We ran DFT-LDA on GaB3As4 [P-43m] and found that its electron effective mass m* is 0.26 m_0.
When VTaP2 [Imm2, orthorhombic] is calculated with rVV10 (remark: doubtful: it includes the strain energy of another functional's geometry), the ΔEf is -0.73 eV atom⁻¹.
When ScLiTe2 [R3m, rhombohedral] is calculated with GGA-PBEsol, the cell parameter a is 4.593 Å, the cell parameter along the c axis is 21.38 Å, the mass per unit volume is 3.917 g/cc, the mean NN distance is 2.707 Å and the mean separation ⟨d⟩ between tellurium and its 4 closest neighbors is 2.776 Å.
When TaMoSe4 [Cm] is calculated with GGA-PBE, the density of electronic states g(E) within roughly 0.2 eV on either side of the Fermi level is 0.526 states/eV per atom.
When a phosphorus-on-sulfur substitution (PS) (site 3 of 3) in Hg6S3Se2Te [P3m1, trigonal] (8.33% P) is calculated with GGA-PBE (remark: doubtful), the cell spin magnetic moment is 0.392 μB and the max. atomic spin moment ms is 0.043 μB.
We ran GGA-PBE on the (11-20) surface of Ni2AuIn2 [P3m1] (8.6 Å film) and found that its density of electronic states g(E) within roughly 0.2 eV on either side of the Fermi level is 0.537 states/eV per atom.
When a neutral missing yttrium atom (VY) in Al2YLaO6 [Imm2, orthorhombic] (40-atom cell, from the pure elements) is calculated with LAK (remark: doubtful: it includes the strain energy of another functional's geometry), the defect formation energy is 12.76 eV.
When AlGaSc2N4 [Cm, monoclinic] is calculated with GGA-PBE, the mh* (harmonic average over directions) is 0.428 m_0, the Hill-averaged shear modulus GH is 123.5 GPa, the Hill Young's modulus EH is 306.8 GPa, the highest Γ-point phonon frequency of the simulation cell is 669.6 cm-1, the formation energy referenced to the C2/m phases of Sc3AlN4 and Ga3AlN4 is 22.35 meV per atom and the Poisson's ratio νH in the Hill approximation is 0.242.
We ran r2SCAN meta-GGA on a neutral O vacancy in Sb2OTe2 [C2/m] (30-atom cell, from the pure elements) (remark: doubtful: it includes the strain energy of another functional's geometry) and found that its defect formation energy is 3.44 eV.
We ran r2SCAN meta-GGA on SnZrSi2O8 [Pmmm] and found that its calculated band gap is 1.97 eV.
When ordered Ta0.5Nb0.5W6 [Cmmm, orthorhombic] is calculated with GGA-PBE, the mass per unit volume is 17.97 g/cc, the mean NN distance is 2.755 Å, the cell parameter a is 4.521 Å, the cell length b is 22.43 Å, the cell parameter along the c axis is 4.520 Å and the mean separation ⟨d⟩ between tantalum and its 8 closest neighbors is 2.801 Å.
When a two-dimensional (2D) nanosheet of ordered GeS0.5Se0.5 [P2_1/m, monoclinic] (2 layers) is calculated with DFT-LDA, the mh* (harmonic average over directions) is 0.311 m_0.
We ran GGA-PBE on the ordered Mg0.5Zn0.5F2 (100) surface [Cmmm, orthorhombic] (13.4 Å film) and found that its calculated band gap is 4.33 eV.
We ran AM05 on a (001) film of TaW2 (about 14 Å thick ({110} on the underlying cubic axes), with Nb for the outermost W) and found that its density of electronic states g(E) within roughly 0.2 eV on either side of the Fermi level is 0.747 states/eV per atom.
When the ordered Ga0.5Al0.5As (11-20) surface [P3m1, trigonal] (4.0 Å film) is calculated with WC, the IP is 5.52 eV.
We ran GGA-PBEsol on AlB2N2P [Imm2, orthorhombic] and found that its lowest zone-center optical phonon frequency (negative if imaginary) is 113.1 cm-1.
We ran MACE-MPA-0 (machine-learned potential) on AlInO3 [C2/m, monoclinic] and found that its ΔEf is -2.42 eV atom⁻¹.
When gamma-MoC [P-6m2] is calculated with r2SCAN meta-GGA, the density of electronic states g(E) within roughly 0.4 eV on either side of the Fermi level is 0.204 states/eV per atom.
We ran PBE+D3(BJ) on an indium-on-tin substitution (InSn) in SnZrSe4 [P2/m, monoclinic] (1 in 4) (remark: doubtful) and found that its density of electronic states g(E) within roughly 0.4 eV on either side of the Fermi level is 0.292 states/eV per atom.
We ran r2SCAN meta-GGA on C substituting for N in TaWN2 [P-6m2] (1 in 18) and found that its density of electronic states g(E) within roughly 0.4 eV on either side of the Fermi level is 0.376 states/eV per atom.
When the ZnCdMg2O4 (010) surface [Cm, monoclinic] (5.1 Å film) is calculated with GGA-PBE, the IP is 5.59 eV.
When TaNa2AsO6 [R-3, rhombohedral] is calculated with r2SCAN meta-GGA, the ΔEf is -2.21 eV atom⁻¹.
When AlGa3N2P2 [P3m1, trigonal] is calculated with MACE-MPA-0 (machine-learned potential), the bulk modulus is 96 GPa.
When PbGeBi2Te5 [P1, triclinic] is calculated with PET-OMAD-S (machine-learned potential), the volume is 32.9 Å^3/atom.
We ran GGA-PBEsol on BiRbO3 [Pm-3m, cubic] and found that its Poisson's ratio νH in the Hill approximation is 0.184, its longitudinal sound speed in the polycrystalline material is 5.018 km/s, its transverse elastic wave velocity in the polycrystal is 3.123 km/s and its Debye characteristic temperature from elastic data is 411.3 K.
When a silver-on-platinum substitution (AgPt) in PtIr [R-3m, rhombohedral] (1 in 16) is calculated with GGA-PBEsol, the density of electronic states g(E) within roughly 0.4 eV on either side of the Fermi level is 1.265 states/eV per atom.
When Ti2SiGe [C2/m] is calculated with PW91, the density of electronic states g(E) within roughly 0.2 eV on either side of the Fermi level is 0.529 states/eV per atom and the mean Fermi speed is 3.398 10⁵ m/s.
We ran DFT-LDA on the (001) surface of RhSn [P213] (10.2 Å film) and found that its density of electronic states g(E) within roughly 0.2 eV on either side of the Fermi level is 0.529 states/eV per atom.
When the B2 AlNi (110) surface (12.2 Å film) is calculated with GGA-PBEsol, the surface energy per unit area is 1.83 J/m².
When Sb substituting for P in Ga4As3P [P-43m] (1 in 4) is calculated with BLYP (remark: doubtful: it includes the strain energy of another functional's geometry), the substitution energy is 0.61 eV.
When a sheet of WSSe [P-3m1] (1 layer) is calculated with DFT-LDA (remark: doubtful), the electron effective mass m* is 0.68 m_0.
We ran MACE-MPA-0 (machine-learned potential) on HfSiO4 [C2, monoclinic] and found that its ΔEf is -3.15 eV atom⁻¹. When HfSiO4 (I41/amd) is measured, the formation enthalpy is -2050 kJ/mol (powder, 298 K, drop solution calorimetry).